DFT results

compound, space group, system, method, remark, result, measured
CaMgF4 (calcium magnesium fluoride), "Cmc2_1, #36", at a pressure of 8 GPa, DFT-PBE, -, lattice constant a 3.792 Å; lattice constant b 14.02 Å; lattice constant c 5.287 Å; density 3.317 g/cm³; mean distance to the nearest neighbour 1.986 Å; shortest distance from Mg to its first shell of neighbours 1.902 Å, -
HfWO5 (hafnium tungsten oxide), "I4mm, #107", -, DFT-PBEsol, doubtful: it includes the strain energy of another functional's geometry, energy of formation -2.60 eV/atom, -
ordered Ge0.25Si0.75, "P3m1, #156", lattice fixed to that of SnSi3, DFT-r2SCAN, -, theoretical band gap 0.58 eV, -
In, R-3m, -, PET-OMat-S (machine-learned potential), -, volume 28.1 Å³/atom, In (I4/mmm): volume 25.49 Å³/atom (diffraction)
ordered InGa0.5Al0.5O3, "Cm, #8", "+3% (001) biaxial strain, out-of-plane dimension fixed", DFT-PBE, -, mean distance to the nearest neighbour 1.960 Å; shortest distance from O to its first shell of neighbours 1.863 Å; longest distance from O to its first shell of neighbours 2.274 Å, -
CsW2P2 (cesium tungsten phosphide), "I4/mmm, #139", -, DFT-PBEsol, -, volume 22.3 Å³/atom, -
VMo2Si6 (vanadium molybdenum silicide), "Fmmm, #69", -, RPBE, -, density of states within about 0.2 eV of the Fermi level 0.354 states/eV per atom, -
SC16 AlAs, -, -, DFT-PBEsol, -, Poisson's ratio (Hill average) 0.254; Vickers hardness (empirical estimate) 6.397 GPa; longitudinal speed of sound in a polycrystal 5.635 km/s; transverse speed of sound in a polycrystal 3.238 km/s; elastic Debye temperature 388.5 K, "AlAs (F-43m): Poisson's ratio 0.27, longitudinal speed of sound 5.7 km/s (approximate, derived from GaAs/AlAs superlattice line frequencies with elastic model, along growth axis, Raman folded acoustic phonons); AlAs (sphalerite, F-43m): Debye temperature 417 K; AlAs (zincblende, F-43m): Vickers hardness 5 GPa"
RuCo2PtSi8 (ruthenium cobalt platinum silicide), "R3m, #160", (0001) in-plane biaxial strain of -2%, DFT-PBE, -, lattice constant a 3.782 Å; lattice constant c 40.89 Å; density 6.280 g/cm³; mean distance to the nearest neighbour 2.336 Å; shortest distance from Co to its first shell of neighbours 2.248 Å; longest distance from Co to its first shell of neighbours 2.354 Å, -
TaSiCSn, "P3m1, #156", at a pressure of 10 GPa, CHGNet 0.3.0 (machine-learned potential), -, volume 16.0 Å³/atom, -
ScBiSe2Te, -, freestanding sheet, DFT-PBEsol, -, mean distance to the nearest neighbour 2.820 Å; height between the outermost atoms 6.790 Å; lattice constant a 4.039 Å; mean distance from the Bi site to its 6 nearest neighbours 2.949 Å, -
gamma-TiCu, "P4/nmm, #129", -1.6% axial strain in the [100] direction, DFT-PBE, -, volume 14.4 Å³/atom, unstrained TiCu (P4/nmm): volume 14.22 Å³/atom (diffraction)